MACE-MPA-0 (machine-learned potential) gives CdHgSSe (P3m1, #156) a mean atomic volume of 28.6 Å³/atom.
GGA-PBEsol gives PdAuSn8 (C222) (-1.5% biaxial strain in the (001) plane) (remark: doubtful) an E_strained − E_unstrained of 4.971 meV per atom.
GGA-PBEsol predicts that LiBe2CdGe (P4/nmm, #129) (remark: doubtful) has a mean density of states in a window of roughly ±0.2 eV centred on EF of 0.343 states/eV per atom.
GGA-PBEsol gives θ-alumina (C2/m, #12) a mean atomic volume of 9.4 Å³/atom. When Al2O3 (C2/m) is measured, the volume is 9.37 Å³/atom (diffraction).
GW (G0W0@PBE) gives fluorite-type magnesium fluoride a computed min. direct gap of 11.05 eV. Experiment gives MgF2 (P42/mnm) a band gap of 12.0 eV.
GGA-PBE predicts that hexagonal tungsten disilicide has a length of lattice vector a of 4.614 Å, a c-axis length of 6.646 Å, a ρ_calc of 9.757 g/cm3, a mean nearest-neighbour (NN) spacing of 2.579 Å and a smallest separation between any tungsten atom and another atom of 2.591 Å. In experiments on it, a = 4.614, c = 6.414 Å (hexagonal) and the density is 10.12 g/cm³ (CrSi2 type (C40), X-ray density).
rigid-ion Morse (force field) predicts that BaCaSn2O6 (P4/mmm, #123) has a lowest optical-branch frequency at the BZ center (negative for an imaginary mode) of -42.29 cm⁻¹.
GGA-PBEsol predicts that La2BAlO6 (P4/mmm, #123) has a ρ_calc of 6.836 g/cm3, a mean nearest-neighbour (NN) spacing of 1.912 Å, a length of lattice vector a of 3.761 Å, a c-axis length of 7.066 Å and a mean B-site bond distance (CN = 6) of 1.775 Å.
MACE-MPA-0 (machine-learned potential) gives TaNb3As2P2 (Cm) a mean atomic volume of 16.5 Å³/atom.
PET-OMat-S (machine-learned potential) predicts that NiAuSn6Bi2 (C2, #5) (-2.25% equibiaxial strain in (010)) has a mean atomic volume of 25.5 Å³/atom.
rigid-ion Morse (force field) gives Mg4Sn2SiGeO12 (R3, #146) a mean atomic volume of 10.2 Å³/atom.
HSE06@PBE gives Ruddlesden-Popper strontium orthostannate (I4/mmm, #139) (+2% equibiaxial strain in (001)) a computed E_gap of 4.24 eV. Experiment gives unstrained Sr2SnO4 (Cmce) an optical gap of 4.6 eV (roughly, at an unstated temperature, by optical absorption).